PBEsol predicts that MnPt₆In (#123) ([110]–[001] shear strain: +3.6%) has a R(589 nm) of 62.56 %, an optical constant n at 589 nm of 3.865, an extinction coefficient at 589 nm of 4.198, an optical constant n at 193 nm of 1.782 and an extinction coefficient at 193 nm of 1.730.

SevenNet-0 (machine-learned potential) predicts that Pd₂Ir₃Ni₂ (#160) has a second-order elastic constant C44 of 48.91 GPa, an isotropic Poisson ratio (VRH) of 0.381, a longitudinal wave velocity of the polycrystalline aggregate of 4.590 km s⁻¹, a polycrystalline transverse sound velocity of 2.010 km s⁻¹ and an elastic-constant Debye temperature T_D of 281.9 K.

HSE06 predicts that HfPdRuGa (#216) has a lowest q = 0 optical phonon frequency ν_opt (minus sign if imaginary) of 148.9 cm⁻¹.

MACE-MPA-0 (machine-learned potential) predicts that Yb₄P₂O (#139) has a Hill shear modulus of 50.52 GPa, a VRH Young's modulus of 126.5 GPa, a second-order elastic constant C11 of 184.6 GPa, a second-order elastic constant C12 of 42.16 GPa, a second-order elastic constant C13 of 33.50 GPa and a second-order elastic constant C33 of 177.7 GPa.

r2SCAN predicts that BaMoS₃ (#221) (remark: doubtful) has a Hill shear modulus of 37.08 GPa, a VRH Young's modulus of 98.29 GPa, a second-order elastic constant C11 of 133.8 GPa, a second-order elastic constant C12 of 73.75 GPa, an isotropic Poisson ratio (VRH) of 0.325 and a longitudinal wave velocity of the polycrystalline aggregate of 5.371 km s⁻¹.

HSE06+D3 gives CFN (#44) (under an applied pressure of 3 GPa) a calculated smallest valence-to-conduction band gap at the same k-point of 7.652 eV and a hole effective mass m_h* harmonically averaged over directions of 2.560 mₑ.

HSE06 predicts that Mg₂CdZnTe₄ (#8) (uniaxial [001] strain of -1.5%) has a calculated band-gap energy of 2.3 eV.

r2SCAN predicts that CdMoN₂ (#186) (uniaxial [0001] strain of -1%) has a calculated band-gap energy of 0.0 eV.

MACE-MPA-0 (machine-learned potential) predicts that FeCoNi₄ (#47) has a bulk modulus B_0 of 202 GPa.

HSE06 gives AuGaTe₂ (#122) (remark: doubtful: the gap is so narrow that the bands may be inverted) a hole effective mass m_h* harmonically averaged over directions of 0.052 mₑ.

r2SCAN gives LiNb₁₃O₃₃ (#12) ([100]–[010] shear strain: +1.5%) a shearing stress of 0.268 GPa.

PBEsol gives La₃Cu₃Sb₄ (#220) ((110)-plane biaxial strain: +0.75%) a calculated band-gap energy of 0.2 eV.

rSCAN predicts that Sc₃BiS₂ (#71) has a calculated band-gap energy of 0.0 eV.

PBEsol predicts that Ag₃CuSe₂ (#155) has a mean atomic volume of 20 Å3/atom.

r2SCAN predicts that LiCd₃Ta₂Pd₁₈ (#107) has an average DOS within approximately ±0.4 eV of the Fermi level of 0.666 states/eV per atom.

PBEsol predicts that Li₂HgSiSeTe₃ (#1) has a crystal density of 5.109 g/cm³, a mean nearest-neighbour distance of 2.488 angstrom, an a of 7.045 angstrom, a lattice constant b of 7.297 angstrom, a unit-cell parameter c of 9.251 angstrom and an avg. 1NN shell distance (Li site) of 2.851 angstrom.

r2SCAN+D3(BJ) gives AgSb₂Se₄ (#166) a crystal density of 6.427 g/cm³, a mean nearest-neighbour distance of 2.778 angstrom, an a of 3.972 angstrom, a unit-cell parameter c of 37.85 angstrom and an avg. 1NN shell distance (Se site) of 2.818 angstrom.

rVV10 predicts that Y₃Se₄ (#166) has an E_f of -1.8 eV/atom.

rVV10 predicts that TaMoCo₃Al₃ (#25) has a mean atomic volume of 14 Å3/atom.

rVV10 predicts that C₁₄H₁₂N₂S₄ (#2) (under an applied pressure of 2 GPa) has a maximum first-shell bond length around carbon of 1.475 angstrom and a relative change in volume ΔV/V_0 of -8.129 %.

DD-r2SCANH predicts that CdBe₇S₅Se₃ (#156) has a calculated band-gap energy of 3.3 eV.

rSCAN gives InAl₃P₃Sb (#25) (+2% [001] uniaxial strain, lateral dimensions fixed) a strain energy E_s of 3.154 meV/atom and a uniaxial stress (tension positive) of 2.175 GPa.

HSE06 predicts that Sc₅Ag₄Si (#123) (remark: doubtful: the average over energy may be far from the value at the Fermi level itself, and can even change the other way) has an average DOS within approximately ±0.2 eV of the Fermi level of 0.589 states/eV per atom.

LDA gives Ca8Pd (Fm-3m) a calculated band-gap energy of 0.0 eV.

In experiments on unstrained CrPt3 (Cu3Au type, Pm-3m), the saturation moment per atom is 0.545 μB (0 K, ordered state). WC gives L12-ordered CrPt₃ (under biaxial strain of +3% in the (110) plane, other dimensions fixed) a magnetic moment of 0.7 μ_B/atom.

In experiments on Ni2GeO4 (Fd-3m), the bulk modulus is 203 GPa. PBEsol gives spinel Ni₂GeO₄ a bulk modulus B_0 of 206 GPa.

Measurements on Ti3C2Si (P63/mmc) find a volume of 12.06 Å³/atom (diffraction). PBEsol predicts that Ti₃C₂Si MAX phase has a mean atomic volume of 12 Å3/atom.

HSE06 gives Na₂BaSrB₂O₆ (#8) ((100)-plane biaxial strain: -1%) an a of 9.447 angstrom, a lattice constant b of 5.432 angstrom, a unit-cell parameter c of 6.099 angstrom, a crystal density of 4.195 g/cm³, a mean nearest-neighbour distance of 1.747 angstrom and a shortest Ba–neighbor distance in the first coordination shell of 2.707 angstrom.

As measured, unstrained MnCo2Si (Fm-3m) has a saturation moment per atom of 1.27 μB (ground state). PBEsol gives Heusler MnCo₂Si ((001)-plane biaxial strain: +2.4%) a magnetic moment of 1.2 μ_B/atom.

DD-PBE0 predicts that Hg₂Zn₅S₇ (#119) (under biaxial strain of -3% in the (001) plane, other dimensions fixed) has a calculated smallest valence-to-conduction band gap at the same k-point of 1.881 eV.

PET-OMat-S (machine-learned potential) predicts that CuFeBr₂I₂ (#1) (under biaxial strain of +2% in the (010) plane, other dimensions fixed) has a strain energy E_s of 1.469 meV/atom and a ⟨σ_∥⟩ (tension positive) of 0.305 GPa.

r2SCAN gives K₃SeO₄F (#140) a mean atomic volume of 17 Å3/atom.